Calculated properties

We ran rVV10 on Mo2W2S5Te3 (P3m1, #156) and found that its elastic modulus C44 is 15.42 GPa and its ν (Hill average) is 0.233.

We ran PBEsol on AuPd2NiSn2 (P3m1, #156) (remark: without LO-TO splitting) and found that its ω_max(Γ) is 208 1/cm.

When Ba2Zn7Ge (P-4m2) (on the lattice of Ba2Zn7Cd) is calculated with PBEsol, the calculated Eg is 0.00 eV.

When Ge2H12B2N2 (P21/c) (at 3 GPa) is calculated with r2SCAN+rVV10, the direction-averaged hole mass mh (harmonic mean) is 1.340 m0.

We ran PET-MAD-S 1.6+D3(BJ) (machine-learned potential) on C6Al2Cl10N2S4 (P-1, #2) (under 4.5 GPa pressure) and found that its average volume per atom is 17.8 Å³/atom. When C6Al2Cl10N2S4 (P-1) at ambient pressure is measured, the volume is 22.63 Å³/atom (293 K, diffraction).

We ran SevenNet-l3i5 (machine-learned potential) on BaCaHf2O6 (Pmm2, #25) and found that its bulk modulus is 145 GPa.

We ran PBEsol on Pb4CdSe5 (Immm, #71) and found that its average volume per atom is 27.2 Å³/atom.

When Lu3PdNi2 (P4/mmm, #123) is calculated with PBEsol+DMFT, the maximum PM-phase persistent d-shell moment is 0.074 μ_B, the maximum instantaneous local moment of a d shell is 1.011 μ_B and the QP mass enhancement is 1.136.

When Sc3IrZn2 (P4/mmm, #123) is calculated with MS1, the electronic DOS in a window of about ±0.4 eV centered on the Fermi energy is 0.585 states/eV per atom.

We ran r²SCAN on PdPt5 (C2/m, #12) and found that its lattice parameter a is 12.13 Å, its b-axis lattice constant is 2.780 Å, its c-axis lattice parameter is 5.574 Å, its calculated density is 19.63 g/cm³, its mean NN distance is 2.770 Å and its lattice parameter β (conventional cell) is 103.1 deg.

We ran HSEsol on ZnSc2SnN4 (Pm, #6) (same cell size and shape as ZnGa2SnN4) and found that its calculated Eg is 2.36 eV.

When Ba2Cu2NiO2Se2 (I4/mmm, #139) is calculated with SevenNet-l3i5 (machine-learned potential), the average volume per atom is 18.9 Å³/atom.

We ran r²SCAN on D022 VPt3 (ε_[001] = -2%, uniaxial) and found that its average volume per atom is 14.7 Å³/atom. Experiment gives unstrained VPt3 (I4/mmm) a volume of 14.36 Å³/atom (diffraction).

When ZnIn2Se4 (zinc indium selenide) (R3m, #160) is calculated with vdW-DF3-opt2 (remark: doubtful: it includes the strain energy of another functional's geometry), the formation energy is -0.49 eV atom⁻¹.

When CeFe2Mg3 (P6/mmm) (on the lattice of CeFe2Al3) is calculated with r2SCAN+SOC (remark: doubtful), the electronic DOS in a window of about ±0.4 eV centered on the Fermi energy is 1.332 states/eV per atom, the largest single-site spin moment (m_max) is 2.508 μ_B and the largest absolute orbital contribution to an atom's magnetic moment is 0.214 μ_B.

When MnCoSi2 (P21, #4) is calculated with MACE-MPA-0 (machine-learned potential), the formation energy is -0.55 eV atom⁻¹.

We ran LDA on HfZr2PtSe8 (P2/m, #10) (remark: doubtful: the gap is so narrow that the bands may be inverted) and found that its direction-averaged hole mass mh (harmonic mean) is 0.244 m0.

We ran r²SCAN on Ba6Ni5O15 (R32, #155) (under biaxial strain of +1% in the (10-10) plane) and found that its average volume per atom is 14.1 Å³/atom.

When L12 TaIr3 is calculated with MACE-MPA-0 (machine-learned potential), the bulk modulus is 392 GPa.

We ran r²SCAN on K3Na2Br5 (I4/mmm) and found that its direction-averaged hole mass mh (harmonic mean) is 1.508 m0.

When Mn3Ir4Ga (Pmmm) (-2.4% biaxial strain in the (001) plane, other dimensions held) is calculated with HSE06, the electronic DOS in a window of about ±0.2 eV centered on the Fermi energy is 0.400 states/eV per atom, the degree of spin polarisation around EF is 34.24 % and the largest single-site spin moment (m_max) is 3.829 μ_B.

When Fe4CoSn2 (R-3m, #166) is calculated with PBEsol, the calculated density is 9.189 g/cm³, the mean NN distance is 2.480 Å, the lattice parameter a is 4.159 Å, the c-axis lattice parameter is 18.81 Å and the mean distance between the tin site and the 14 closest atoms is 2.812 Å.

We ran HSE06 on Mg2Pb3GeSn2Te8 (C2/m, #12) and found that its calculated Eg is 0.60 eV.

We ran PBEsol on AgBi2 (P-3m1, #164) and found that its bulk modulus is 62 GPa.